Computed values

* HgBaO2 (space group P63/mmc): HSE06 hybrid DFT heat of formation -1.66 eV atom⁻¹
* UAsS (space group P4/nmm): DFT (PBEsol) calculated energy band gap 0.00 eV; vs lab value: band gap 0 eV (a metal, no gap)
* VTiLiO5 (space group Aem2): HSE06 hybrid DFT calculated energy band gap 3.93 eV
* HfTa4C5 (space group P63/mmc): r2SCAN meta-GGA calculated density 13.94 g/cc, formation energy ΔE_cp relative to the most competing phases 23 meV per atom, cohesive energy per atom 8.39 eV atom⁻¹, N(E_F) 0.22 per eV per atom
* Fe2CaO5 (space group C2/c): r2SCAN meta-GGA net magnetic moment μ 0.00 Bohr magnetons per atom
* Eu6O5Br4 (space group P-4m2): DFT (PBE) cell volume per atom 24.1 Å³/atom
* Ni2MgLi2O5 (space group Cm): r2SCAN meta-GGA cell volume per atom 8.4 Å³/atom
* CoOs2Be3 (space group P63/mmc): DFT (PBE) calculated density 12.84 g/cc, cohesive energy per atom 5.77 eV atom⁻¹, N(E_F) 0.51 per eV per atom
* RhCsSb (space group P4/nmm): DFT (PBE) heat of formation -0.41 eV atom⁻¹
* brownmillerite barium indium oxide: r2SCAN meta-GGA net magnetic moment μ 0.00 Bohr magnetons per atom
* VSiO(PO4)2 (space group P4/ncc): r2SCAN+U heat of formation -2.61 eV atom⁻¹
* ZrYbO3 (space group Pnma): r2SCAN meta-GGA cell volume per atom 12.9 Å³/atom
* B2C (space group P4/mbm): HSE06 hybrid DFT calculated energy band gap 2.94 eV
* CoNaAsO4 (space group P21): DFT (PBE) heat of formation -1.28 eV atom⁻¹
* LiOsO3 (lithium osmate) (space group Pmma): r2SCAN meta-GGA maximum local moment m_max 1.21 μ_B, saturation magnetic polarisation J_s 0.00 T, magnitude of the spin polarisation of the Fermi-level density of states 0.0 %, energy by which FM order is favored over the best competing order -135 meV per magnetic atom
* BaEu2B2O6 (space group C2): r2SCAN meta-GGA maximum local moment m_max 6.69 μ_B, saturation magnetic polarisation J_s 0.95 T, energy by which FM order is favored over the best competing order 2 meV per magnetic atom